Measurements on MgZn2O3 (alloy, P63mc) find a band gap of 3.99 eV (film, optical transmission). With r2SCAN, we obtain for MgZn2O3 (P-3m1) a calculated E_g^dir of 2.580 eV.
With AM05, we obtain for monoclinic InAlBAs3 (#8) a calculated E_g^dir of 0.512 eV.
With N12-SX, we obtain for PCl3 (P63) (at 1 GPa) a calculated E_g^dir of 5.167 eV.
Calculations on trigonal Pd3PtAg2S6 (#164) (at 16 GPa) with B1WC (remark: doubtful) yield a calculated E_g^dir of 0.674 eV.
Calculations on orthorhombic K2PdF3Br (#38) with r2SCAN yield a calculated E_g^dir of 1.347 eV.
With sX-LDA, we obtain for monoclinic Li5CuO4 (#12) (-1.5% biaxial strain in the (100) plane, other dimensions held) a calculated E_g^dir of 3.433 eV.
With DSH, we obtain for orthorhombic lithium stannate (#65) (+1.2% uniaxial strain along [100]) a calculated E_g^dir of 5.979 eV.
With r2SCAN, we obtain for monoclinic Ba2PbSnO6 (#12) a calculated E_g^dir of 0.691 eV.
Measurements on In0.6Al0.4P (alloy, P63mc) find a band gap of 2.23 eV (nanostructure, 300 K, photoluminescence). With PBEsol+D3(BJ), we obtain for tetragonal ordered In0.6Al0.4P (#119) a calculated E_g^dir of 1.210 eV.
Calculations on monoclinic Sc2InAlN4 (#6) (-1% uniaxial strain along [010]) with DSH yield a calculated E_g^dir of 3.533 eV.
Calculations on hexagonal PbAt2 (#186) with CAM-B3LYP yield a calculated E_g^dir of 4.532 eV.
With HSE06+D3, we obtain for NS (P21/c) (at 6 GPa) (remark: doubtful: a label or description may not fit the structure that was computed) a calculated E_g^dir of 2.914 eV.